At the MACE-MPA-0 (machine-learned potential) level, RuCu3Al4 in P4/mmm shows a bulk modulus B_0 of 141 GPa.

At the MACE-MPA-0 (machine-learned potential) level, Nb8Mn in I4/mmm (remark: without LO-TO splitting) shows a top zone-centre optical mode of 233 cm-1.

At the TASK level, CePt2Zn3 in No. 191 ((0001) plane strained biaxially by -3%, remaining dimensions unchanged) shows a net magnetic moment μ of 0.13 μB per atom.

At the DFT-PBEsol level, Ag4CuCl5 in R3m shows a mean atomic volume of 23.5 Å3/atom.

According to hybrid DFT (HSE06), Li2AgF3 in P-3m1 has an a-axis length of 2.957 angstrom, a unit-cell edge length c of 8.067 angstrom, a density ρ of 4.859 g/cm^3, a mean nearest-neighbour distance of 2.109 angstrom, a minimum first-shell distance around F of 2.033 angstrom and a longest F bond length in the first coordination shell of 2.055 angstrom.

At the WC level, WPt5 in P4/mmm shows a calculated bandgap of 0.00 eV.

According to RPA@r2SCAN, AlBN2 in No. 160 has a formation enthalpy of -1.05 eV per atom.

According to hybrid DFT (HSE06), GaVO4 in Cmcm has a formation enthalpy of -2.23 eV per atom.

According to DFT-PBEsol, Sr2CaB6O12 in No. 148 has a formation enthalpy of -2.77 eV per atom.

According to DFT-PBEsol, Ba2ZnMoO6 in No. 225 has a mean atomic volume of 13.2 Å3/atom.

At the DFT (r2SCAN) level, FeCo5Au2N2 in I4/mmm (remark: doubtful) shows a formation enthalpy of -0.04 eV per atom.

According to hybrid DFT (HSE06), ilmenite NiTiO3 (R-3 ordering, 25% unlike pairs) has a calculated bandgap of 3.90 eV.

According to DFT-PBEsol, MgAl2TiO6 in No. 164 (remark: doubtful: the gap is so narrow that the bands may be crossed or inverted) has a calculated minimum direct band gap of 0.041 eV.

According to rev-vdW-DF2, NbSiSe in P4/nmm has a lowest optical-branch frequency at the BZ center (negative for an imaginary mode) of 90.38 cm-1.

At the vdW-DF2 level, C18H12IN3O3 in No. 2 shows a formation enthalpy of -0.20 eV per atom.

According to SOGGA, W2Mo2SeTe7 in No. 8 (+2% (100) biaxial strain) has a calculated bandgap of 0.48 eV.

At the SevenNet-0 (machine-learned potential) level, K3Na6SbAs2O12 in I222 shows a G_Hill of 16.27 GPa, a polycrystalline Young's modulus (Hill) of 42.34 GPa, a ν_VRH of 0.301, a longitudinal sound speed in the polycrystalline material of 4.341 km/s, a speed of sound (shear waves, polycrystal) of 2.315 km/s and a Debye temperature from elastic wave velocities of 303.1 K.

According to TASK, Pb6Sn4Se4TeS5 in No. 6 has a reciprocal of the direction-averaged inverse hole effective mass of 0.307 m_0.

At the hybrid DFT (HSE06) level, InCu2SnBi in No. 12 (same cell size and shape as InAu2SnBi) shows a calculated bandgap of 0.00 eV.

At the DFT-PBEsol level, rock-salt LaSb shows a mean atomic volume of 33.6 Å3/atom. As measured, LaSb (Fm-3m) has a volume of 34.35 Å³/atom (diffraction).

At the DFT-PBEsol level, Cs2O in No. 62 shows a formation enthalpy of -0.99 eV per atom. In the lab, Cs2O (R-3m) shows a formation enthalpy of -345.9 kJ/mol, or -1.195 eV/atom (298 K, thermochemical tables).

At the rev-vdW-DF2 level, CaClI in No. 12 shows a lowest optical-branch frequency at the BZ center (negative for an imaginary mode) of 41.46 cm-1.

According to MS0, Sc3SnN2 in No. 194 (at a pressure of 6 GPa) has a R at 589 nm of 52.69 %, an optical constant n at 589 nm of 2.472, an optical constant n at 193 nm of 1.781 and a k at 193 nm of 1.935.

According to DFT (r2SCAN), Pt4Cu3AgSb8 in P-3m1 has a DOS near E_F (about ±0.4 eV) of 0.353 states/eV per atom.